Crystal	Symmetry	Case	Method	Remark	Result	experiment
AgCoPO4	Pnma	-	r2SCAN+U+rVV10	-	G-modulus 38 GPa; Young's modulus 102 GPa	-
LuFe6Sn6	P6/mmm	-	r2SCAN+DMFT at 600 K with a fixed double counting, paramagnetic	-	charge gap of the paramagnetic DMFT solution 0.0 eV; largest equal-time local moment along one axis in DMFT 2.23 μB; long-time μ_loc (DMFT) 1.60 μB	-
Al2VO5	Cmcm	-	r2SCAN+U	-	mean atomic volume 10.0 Å³/atom	-
KSc2F7	Cmmm	-	diffusion Monte Carlo on cohesion (with LDA's fixed nodes, against r2SCAN)	-	diffusion Monte Carlo correction to the cohesive energy -0.02 eV per atom	-
RbZr5Te8	C2/m	-	r2SCAN+rVV10	-	G-modulus 25 GPa; Young's modulus 62 GPa	-
CaGaGeH	P3m1	-	DFT-HSE06	-	calculated band gap 0.95 eV	-
HfMn2Ga5	I4/mmm	without spin polarization	DFT-r2SCAN	-	calculated band gap 0.00 eV	-
NdMg2RuO6	Pc	-	DFT-r2SCAN	4f moments left out	magnetic moment per atom 0.00 Bohr magnetons per atom	-
Fe5Ge(0001)	P-3m1	-	DFT-r2SCAN	-	surface energy γ 1.95 J m⁻²	-
KPtBi2	R3m	-	DFT-r2SCAN	-	calculated band gap 0.00 eV	-
Dy2FeCo3	R-3m	-	DFT-r2SCAN	4f levels left out	calculated band gap 0.00 eV	-
CsCl-type RuSi	Pm-3m	-	DFT-r2SCAN	-	mean atomic volume 12.4 Å³/atom	-
gittinsite (CaZrSi2O7)	-	-	DFT-HSE06	-	calculated band gap 6.60 eV	-
CuBe2GaTe4	I-4	-	HSE06+D3	-	calculated band gap 1.59 eV	-
LiHgAsO4	I-4	(100) surface	DFT-r2SCAN	-	IP 7.75 eV	-
CuHg2GaS4	I-4	-	DFT-r2SCAN	-	mean atomic volume 22.0 Å³/atom	-
Li2PbGeS4	I-42m	-	DFT-r2SCAN	-	bulk modulus 41 GPa	-
MnFeSi2(102)	P21	-	DFT-r2SCAN	-	work function φ 4.45 eV	-
tetragonal Ruddlesden-Popper Sr3Hf2O7	-	-	G₀W₀@r2SCAN (with r2SCAN's spin-orbit coupling added)	-	minimum vertical band gap from one-shot GW with spin-orbit coupling 6.19 eV; smallest vertical gap minus band gap by single-shot GW including spin-orbit effects 0.25 eV	-
β-Mg3As2	P-3m1	-	AFQMC on the volume (with the RPA's size correction)	-	bulk modulus from auxiliary-field quantum Monte Carlo 55.8 GPa; V0 (AFQMC) 21.19 Å³/atom; AFQMC volume correction 0.1 %	Mg3As2 (Pn-3m): volume = 22.70 Å³/atom (diffraction)
Ra2NF	R-3m	-	DFT-r2SCAN	-	magnetic moment per atom 0.00 Bohr magnetons per atom	-
Co2Ga3(0001)	P-3m1	-	DFT-r2SCAN	-	work function φ 4.73 eV	-
Cu3AsTe4	I-42m	(102) surface	r2SCAN+rVV10	-	surface energy γ 0.44 J m⁻²	-
SrV4O8	C2/m	-	r2SCAN+U	-	calculated minimum direct band gap 0.57 eV	-